Simulation summary

Within GGA-PBEsol, Li8Se3O in Pm-3m (remark: doubtful) is found to have a harmonic average of the effective mass of holes over crystal directions of 0.848 m_e.
Within revPBE+D3(BJ), wurtzite BN is found to have a harmonic average of the effective mass of holes over crystal directions of 0.693 m_e.
Within GGA-PBEsol, ScAlIn2 in P4/mmm is found to have a compression modulus of 73 GPa.
Within GGA-PBE, Hf2NbN3 in P-3m1 is found to have an electronic density of states near the Fermi level (within about 0.2 eV) of 0.335 states/eV per atom.
Within GGA-PBE, Ta in Im-3m (+3% biaxial strain in the (001) plane) is found to have a ρλ perpendicular to the c-axis of 4.743 10⁻¹⁶ Ω m², a ρλ along the c-axis of 3.956 10⁻¹⁶ Ω m² and an avg. in-plane stress (+ = tension) of 5.649 GPa.
wurtzite BP (-3.6% biaxial strain in the (11-20) plane) was studied in GGA-PBEsol, where its polycrystalline shear wave velocity equals 7.340 km/s and its elastic Debye temperature θ_D equals 1088 K. In experiments on unstrained BP (F-43m), the Debye temperature is 985 K.
ZnO in F-43m was studied in PBE0@PBE, where its theoretical bandgap energy equals 3.16 eV. Experimentally, ZnO (F-43m) has a band gap of 3.27 eV (zinc blende).
ordered Sc0.75Al0.25N in I4/mmm (-0.5% biaxial strain in the (001) plane) was studied in optB88-vdW, where its harmonic average of the effective mass of holes over crystal directions equals 0.327 m_e.
Within r²SCAN, WSi3C4 in P3m1 is found to have an E_form of -0.04 eV atom⁻¹.
TiNbH4 in P4/mmm was studied in PET-OMAD-S (machine-learned potential), where its isotropic shear modulus μ (Hill approximation) equals 22.61 GPa, its VRH-averaged elastic modulus E equals 64.73 GPa, its highest Gamma-point phonon wavenumber of the calculated cell equals 1362 1/cm, its ΔH_mix relative to TiH2 (Fm-3m) and NbH2 (Fm-3m) equals -12.62 meV atom⁻¹, its Poisson's ratio (Hill) equals 0.432 and its polycrystalline longitudinal sound velocity equals 5.843 km/s.
Within GGA-PBEsol, Li2AuGe in F-43m is found to have a density ρ of 8.115 g/cm^3, an avg. NN distance r_NN of 2.661 Å, a lattice parameter a of 6.145 Å and a Ge-site bond length averaged over the 8 nearest neighbours of 2.661 Å. As measured, it has a = 6.17 Å (diffraction).
Within PET-OMAD-S (machine-learned potential), CoAsS in P213 is found to have a polycrystalline longitudinal sound velocity of 6.558 km/s, a polycrystalline shear wave velocity of 3.958 km/s and an elastic Debye temperature θ_D of 542.0 K.
LuAl3 in Pm-3m (on the lattice of ScAl3) was studied in r²SCAN, where its theoretical bandgap energy equals 0.00 eV. Experimentally, unstrained LuAl3 (Pm-3m) has a band gap of 0 eV (a metal, no gap).
Within GW (G₀W₀@PBE), AlBP2 in P-4m2 is found to have a theoretical bandgap energy of 1.37 eV.
Within LDA, Y3GaN4 in P-4m2 is found to have a mean atomic volume of 15.7 A^3/atom.
Within SevenNet-0 (machine-learned potential), Mg2Ni3N in R-3m is found to have a mean atomic volume of 11.4 A^3/atom.